InNbP2O8 (C2/m, monoclinic)
functional: DFT (r2SCAN)
theoretical smallest direct gap: 2.073 eV

SrMg3PbN4 (P-1), P1 order with 27% unlike pairs
functional: B1WC
remark: doubtful: a label or description may not fit the structure that was computed
theoretical band gap: 1.6 eV

AlP2N3 (P-3m1)
functional: r²SCAN+rVV10
density of states within about 0.4 eV of the Fermi level: 0.172 states/eV per atom

HfZrMo4O16 (C2, monoclinic), +0.5% isotropic strain within the (001) plane
functional: PET-OMAD-S (machine-learned potential)
volume: 13 Å³/atom

C3H7NO2 (P-1, triclinic)
functional: r²SCAN+D3(BJ)
energy of formation: -0.5 eV/atom
experimental value: formation enthalpy -517.1 kJ/mol

AlMnPd6 (P4/mmm, tetragonal)
functional: DFT (r2SCAN)
net moment: 0.6 μB/atom

Si5C (P2/m, monoclinic), -2.25% isotropic strain within the (001) plane
functional: Tersoff (force field)
volume: 16 Å³/atom

Cd2Be4Se3Te3 (P3m1, trigonal)
functional: M06-SX
theoretical band gap: 1.5 eV